Q: What does LDA (VWN) give for NbZn (space group P4/mmm, No. 123)?
A: The calculated VBM–CBM gap is 0.0 eV.

Task: estimate the DD-r2SCANH result for SnPS$_{3}$ (space group R-3, No. 148) (-2% uniaxial strain along [11-20]).
Answer: calculated VBM–CBM gap 2.3 eV

Q: What does PBEsol+DMFT give for Ta4Nb3 (space group P6/mmm) (-3.6% biaxial strain in the (0001) plane)?
A: The calculated VBM–CBM gap is 0.0 eV.

Task: estimate the HSE06 result for Rb$_{2}$TiBr$_{4}$Cl$_{2}$ (space group I4/mmm, No. 139).
Answer: calculated VBM–CBM gap 2.6 eV

Task: estimate the HISS+SOC result for Au2GeS3 (space group Cc).
Answer: calculated VBM–CBM gap 1.9 eV

Q: What does WC give for Ni$_{3}$In (space group Pm-3m, No. 221)?
A: The calculated VBM–CBM gap is 0.0 eV.
In experiments on Ni3In (P63/mmc), the band gap is 0 eV (a metal, no gap).

Q: What does N12 give for ordered Cd$_{0.4}$Hg$_{0.6}$Te (space group R3m, No. 160) (-3% biaxial strain in the (0001) plane, other dimensions held)?
A: The calculated VBM–CBM gap is 0.0 eV.

Task: estimate the LDA result for ZrTi$_{2}$N (space group C2/m, No. 12).
Answer: calculated VBM–CBM gap 0.0 eV

Task: estimate the HSE06 result for MgBi$_{2}$O$_{6}$ (space group P4$_{2}$/mnm, No. 136) (+1% uniaxial strain along [001]).
Answer: calculated VBM–CBM gap 1.0 eV
When unstrained MgBi2O6 (P42/mnm) is measured, the optical gap is 1.8 eV (diffuse reflectance).

Q: What does PBEsol+DMFT give for NaLuRuH$_{6}$ (space group F-43m, No. 216) (+6.75% shear strain between [110] and [001])?
A: The calculated VBM–CBM gap is 2.6 eV.

Q: What does PBEsol0 give for Sr3Hf2PbO9 (space group P-3m1) (on the lattice of Ba3Hf2PbO9)?
A: The calculated VBM–CBM gap is 5.4 eV.

Q: What does HSE06 give for LiAlSe2O8 (space group C2/m)?
A: The calculated VBM–CBM gap is 5.2 eV.

Task: estimate the WC result for MgCu2-type BaPd$_{2}$.
Answer: calculated VBM–CBM gap 0.0 eV

Q: What does r2SCAN+rVV10 give for CaTlInBr$_{4}$ (space group Cm, No. 8)?
A: The calculated VBM–CBM gap is 3.0 eV.

Q: What does HSE06 give for CuAu-ordered CuInS2 (space group P-4m2)?
A: The calculated VBM–CBM gap is 1.2 eV.
Experiment gives CuInS2 (chalcopyrite, I-42d) a band gap of 1.53 eV (single crystal, 300 K, spectroscopic ellipsometry).

Task: estimate the r2SCAN-L result for MgAuSb (space group F-43m, No. 216) (on the lattice of MgPtSb).
Answer: calculated VBM–CBM gap 0.0 eV